Simulation summary

Compound & Space group & System & Theory & Calculated energy band gap [eV] & experiment \\
\hline
ScSnBr5 & Immm & - & HSE06 & 2.64 & - \\
La3Y2LuO9 & P3m1 & -2.25% biaxial strain in the (10-10) plane & r2SCAN+rVV10 & 3.72 & - \\
Ga2AlN2P & Imm2 & -0.5% biaxial strain in the (010) plane & B1WC & 1.14 & - \\
cubic perovskite RbCdF3 & - & - & HSE06 & 5.18 & - \\
Zr6W & R-3 & - & PBEsol & 0.00 & - \\
Si2S3Se & P-1 & P-1 ordered phase, 0% dissimilar pairs & HSE06+D3 & 3.70 & - \\
Cu2SrSnSe4 & I-42m & P = 6 GPa & r²SCAN & 0.00 & - \\
C10H4N4S4 & P2_1/c & P = 2 GPa & HSE06+D3 & 2.32 & C10H4N4S4 (P21/c) at ambient pressure: optical gap 2.61 eV (powder, diffuse reflectance) \\
Ge2Sn3ZnO6 & P4mm & P = 0.5 GPa & DD-PBE0 & 1.37 & - \\
MgGeO3 & P2_1/m & - & r2SCAN+D3(BJ) & 3.84 & MgGeO3 (Pbca): optical gap 5.68 eV (polycrystal, 295 K, diffuse reflectance) \\
Y7Ir2Te2 & Imm2 & (010)-plane biaxial strain: +1% & PBEsol & 0.00 & - \\
InSH & Pm & - & GW (G0W0@LDA) & 2.73 & - \\